indium gallium aluminum arsenide In5GaAl3As9 (space group P1, no. 1), pair in the far arrangement
functional: DFT-r2SCAN
interaction energy of the pair (negative for attraction): -0.024 eV

Ti-Ta-Co-Al compound Ti3TaCoAl5 (space group P4mm, no. 99), (110) surface, thickness t = 7.9 Å
functional: DFT-PBEsol
work function: 4.22 eV

Y-Pt-Ni compound Y3Pt2Ni (space group P21/m, no. 11), Ca at the Y position (Ca_Y) (next to 1 Ni and 6 Pt), 1/12 substitution
functional: DFT-r2SCAN
lattice constant a: 5.583 Å
lattice constant b: 4.302 Å
lattice constant c: 10.86 Å
mean distance from the doped site to its 7 nearest neighbours: 3.002 Å
change in volume per atom: 0.367 %

AuAgCs2Cl4F2 (space group Fmmm, no. 69)
functional: DFT-r2SCAN
volume: 27.0 Å³ per atom

Zr-Nb-Fe compound Zr2Nb3Fe (space group R-3m, no. 166)
functional: DFT-r2SCAN
lattice constant a: 5.597 Å
lattice constant c: 12.33 Å

BaFeRhP2 (space group I-4m2)
functional: DFT-PBEsol
density of states within about 0.2 eV of the Fermi level: 0.444 states/eV per atom
shear modulus (Hill average): 59.20 GPa
Young's modulus (Hill average): 148.2 GPa
elastic constant C11: 208.5 GPa
elastic constant C12: 77.36 GPa
elastic constant C13: 57.37 GPa

iron tin silicide Fe6SnSi (space group P4/mmm, no. 123)
functional: DFT-PBEsol
lattice constant a: 3.960 Å
lattice constant c: 5.991 Å

Pd-Ni compound PdNi4, thin (110)-oriented layer, ~8 Å slab cut parallel to {210} of the cubic parent structure, with Pt occupying the outermost Ni sites
functional: DFT (LDA)
density of states within about 0.2 eV of the Fermi level: 1.670 states/eV per atom
spin polarisation near the Fermi level: -68.01 %
largest spin moment on one atom: 0.753 μB

A15 Nb3Ge, Sc at the Ge position (Sc_Ge), 25% Sc doping
functional: DFT-r2SCAN
density of states within about 0.4 eV of the Fermi level: 0.856 states/eV per atom

Rh-Co-Ni compound RhCo2Ni (space group P4mm, no. 99), (110) surface, thickness t = 3.6 Å
functional: SevenNet-l3i5 (machine-learned potential)
surface energy: 1.74 J/m²

La2Fe2CoPtB4 (space group C222)
functional: DFT-r2SCAN
formation energy: -0.40 eV per atom

gurimite (V2Ba3O8)
functional: DD-RSH-CAM+SOC
calculated widest gap near the Fermi level: 7.389 eV
calculated gap between filled and empty levels: 7.389 eV
measured: band gap = 3.57 eV (powder, UV-vis diffuse reflectance)

aluminum phosphide AlP (space group P42/mnm, no. 136), (001) surface, thickness t = 7.8 Å
functional: WC
ionization potential: 5.75 eV

InAl2Sb3 (space group C2), (100) surface, 20.0 Å film
functional: PBEsol+D3
remark: doubtful: it includes the strain energy of another functional's geometry
surface energy: 0.70 J/m²

Rh-Pt compound RhPt5 (space group P4/mmm, no. 123)
functional: rev-vdW-DF2
density of states within about 0.4 eV of the Fermi level: 1.516 states/eV per atom

magnesium mercury selenide Mg3HgSe4 (space group P-43m, no. 215), Tl at the Hg position (Tl_Hg), 1/4 substitution
functional: DFT-PBEsol
substitution energy: 0.55 eV

titanium tantalum antimonide Ti5TaSb2 (space group P-4m2, no. 115), neutral Sb vacancy (V_Sb), 32-site supercell, all Δμ = 0 relative to the elemental phases
functional: DFT-PBEsol
formation energy: 4.48 eV

cesium nickel bromide Cs2NiBr5 (space group I4mm, no. 107), (100) surface, thickness t = 11.3 Å
functional: DFT-PBEsol
calculated band gap: 0.37 eV

titanium iridium oxide Ti2IrO5 (space group C2/m, no. 12), neutral Ti vacancy (V_Ti) (site 2 of 2), 48-site supercell, all Δμ = 0 relative to the elemental phases
functional: DFT-PBEsol
formation energy: 2.74 eV

Sr2ZrTaO6 (space group Fm-3m)
functional: MACE-MPA-0 (machine-learned potential)
volume: 14.0 Å³ per atom

Sc10As3Se3 (space group P-62m), neutral As-on-Sc antisite (5-fold site), 32-atom cell
functional: DFT-r2SCAN
density of states within about 0.4 eV of the Fermi level: 0.708 states/eV per atom

Cu-Zn-Al compound Cu4ZnAl (space group C2/m, no. 12), Cd at the Zn position (Cd_Zn), 1/6 substitution
functional: DFT-HSE06
remark: doubtful
density of states within about 0.4 eV of the Fermi level: 0.215 states/eV per atom

copper zirconium fluoride Cu2ZrF8 (space group I422, no. 97), (101) surface, thickness t = 14.1 Å
functional: r²SCAN+D3(BJ)-ATM
surface energy: 0.60 J/m²

Ni2LaPN (space group Cmcm, no. 63)
functional: MACE-MPA-0 (machine-learned potential)
shear modulus (Hill average): 61.80 GPa
Young's modulus (Hill average): 159.9 GPa
highest zone-centre vibration of the computed cell: 404.3 cm⁻¹
Poisson's ratio (Hill average): 0.293
longitudinal speed of sound in a polycrystal: 5.361 km/s
transverse speed of sound in a polycrystal: 2.899 km/s